Compound & Space group & Case & Functional & Remark & Result & experiment \\
\hline
Mo2 Ni3 P1 & P6$_{3}$/mmc & (10$\bar{1}$0) in-plane biaxial strain of -0.75% & LDA & - & density of states within about 0.4 eV of the Fermi energy 0.836 states/eV per atom & - \\
In1 Te1 & - & two-dimensional crystal, at the lattice parameters of InSe & PBEsol & - & average nearest-neighbor distance 2.763 Å; distance between the outermost atomic planes 5.842 Å; mean bond length between the Te site and its 3 nearest neighbours 2.777 Å & - \\
cubic CsLiMoO$_{4}$ & - & - & MS2 & - & calculated band gap 4.69 eV & optical gap = 4.2 eV (single crystal, optical absorption edge) \\
Al1 Gd1 Hg1 & P6$_{3}$/mmc & - & MACE-MPA-0 (machine-learned potential) & - & ΔH$_{f}$ -0.45 eV per atom & - \\
N1 Sr2 & R$\bar{3}$m & at the lattice parameters of Ca$_{2}$N & r²SCAN+D3(BJ) & - & calculated band gap 0.00 eV & - \\
Ni & Fm-3m & spins alternating (111) planes & WC & doubtful & density of states within about 0.4 eV of the Fermi energy 2.053 states/eV per atom & - \\
Co1 Cu6 Pt1 & P$\bar{6}$m2 & (0001) in-plane biaxial strain of -0.75% & PBE & - & unit-cell parameter a 5.174 Å; c lattice constant 4.261 Å; crystallographic density D$_{x}$ 10.68 g/cm³; average nearest-neighbor distance 2.561 Å; shortest Pt nearest-neighbour distance 2.587 Å; distance from Pt to its farthest first-shell neighbor 2.619 Å & - \\
K1 Nb1 O3 & Pm$\bar{3}$m & (110) in-plane biaxial strain of -1.5% & PBE & without LO-TO splitting & highest-frequency Γ mode without LO–TO splitting 504 cm-1 & unstrained K1 Nb1 O3 (cubic, Pm-3m): highest zone-centre phonon = 826 cm⁻¹ (710 K, LO3 mode, IR reflectance) \\
cubic CsSnBr$_{3}$ & Pm$\bar{3}$m & (111) in-plane biaxial strain of +1.2% & WC & - & calculated smallest valence-to-conduction band gap at the same k-point 0.186 eV & - \\
Al2 Ga2 N3 P1 & Pmm2 & - & MS2 & - & density of states within about 0.2 eV of the Fermi energy 0.029 states/eV per atom & - \\
greenockite (CdS) & - & (0001) in-plane biaxial strain of -0.8% & Stillinger-Weber (force field) & - & average volume per atom 24.5 Å^3/atom & unstrained CdS (P63mc): volume = 25.12 Å³/atom (diffraction) \\
CoPd & P-6m2 & -1.2% uniaxial strain along [11-20] & RPBE & - & magnetic moment per atom 1.11 μB/atom & unstrained CoPd (phase not stated): saturation moment per atom = 1.16 μB \\
S8 Sn3 Ti1 & Pm & (001) in-plane biaxial strain of +0.8% & PBE+D3(BJ) & - & average volume per atom 21.9 Å^3/atom & - \\
4H-SiC & - & (0001) in-plane biaxial strain of +1.5% & GFN1-xTB (tight binding) & - & hole effective mass (harmonic mean over directions) 0.781 m_e; elastic strain energy 7.588 meV/atom; average in-plane normal stress (+ tensile, − compressive) 7.005 GPa & unstrained SiC (4H, P63mc): hole mass = 1 m_e (density-of-states) \\
4H diamond (C) & P6$_{3}$/mmc & +0.8% uniaxial strain parallel to [0001] & SCC-DFTB (tight binding) & - & average volume per atom 5.7 Å^3/atom & unstrained C (Fd-3m): volume = 5.67 Å³/atom (313 K, diffraction) \\
Nd2 O2 Se1 & P$\bar{3}$m1 & (0001) in-plane biaxial strain of +2% & PBE & - & unit-cell parameter a 4.073 Å; c lattice constant 6.920 Å; crystallographic density D$_{x}$ 6.673 g/cm³; average nearest-neighbor distance 2.462 Å; shortest O nearest-neighbour distance 2.304 Å; distance from O to its farthest first-shell neighbor 2.426 Å & unstrained Nd2 O2 Se1 (hexagonal La2O3 type, P-3m1): a = 3.975, c = 6.985 Å \\